Computed values

Compound, Symmetry, experiment, Method, Remark, Result
tetragonal terbium phosphate, I41/amd, -, RPBE, -, electronic permittivity 3.25
rhombohedral manganese phosphorus triselenide, R-3, -, HSEsol, -, volume 23.9 Å³/atom
Ba3V2O8, R-3m, -, HSE06, -, formation energy -2.98 eV/atom
monoclinic Hg3Cs2I8, Cm, -, HSE06, it relaxed far from the starting structure, lattice constant a 7.609 Å; lattice constant b 22.552 Å; lattice constant c 8.258 Å; cell angle β 109.21 degrees
NaCl-type terbium nitride, -, -, AM05, -, elastic constant C33 358 GPa; elastic constant C44 120 GPa; elastic constant C66 120 GPa
cubic MnKCs2F6, -, -, r²SCAN+U, -, magnetic moment 0.40 μB/atom
monoclinic lithium azide, C2/m, bulk modulus 19.1 GPa (equation of state), r²SCANh, -, bulk modulus 40 GPa
cubic rubidium borohydride, F-43m, RbBH4 (Fm-3m): bulk modulus 14.5 GPa, HSE06+D3, -, bulk modulus 16 GPa
BaEr2ZnO5, Pnma, -, HSE06, -, electronic permittivity 3.98
orthorhombic perovskite neodymium scandate, -, -, BEEF-vdW, -, elastic constant C33 267 GPa; elastic constant C44 84.0 GPa; elastic constant C66 98.2 GPa
D022 TaAl3, I4/mmm, a = 3.84 Å (tI8), LAK, -, lattice constant a 3.855 Å; lattice constant c 8.541 Å
triclinic iron pyroborate, P-1, -, B3LYP, -, formation energy -2.22 eV/atom
alpha-cobalt(II) iodide, P-3m1, -, PBEsol, -, magnetic moment 0.33 μB/atom
chalcopyrite silver indium telluride, -, "a = 6.43, c = 12.59 Å (chalcopyrite)", HSE06, -, lattice constant a 6.531 Å; lattice constant c 12.829 Å
rocksalt europium telluride, -, a = 6.61 Å, r2SCAN, -, lattice constant a 6.561 Å
orthorhombic AuLa, Pnma, -, LAK, -, volume 29.5 Å³/atom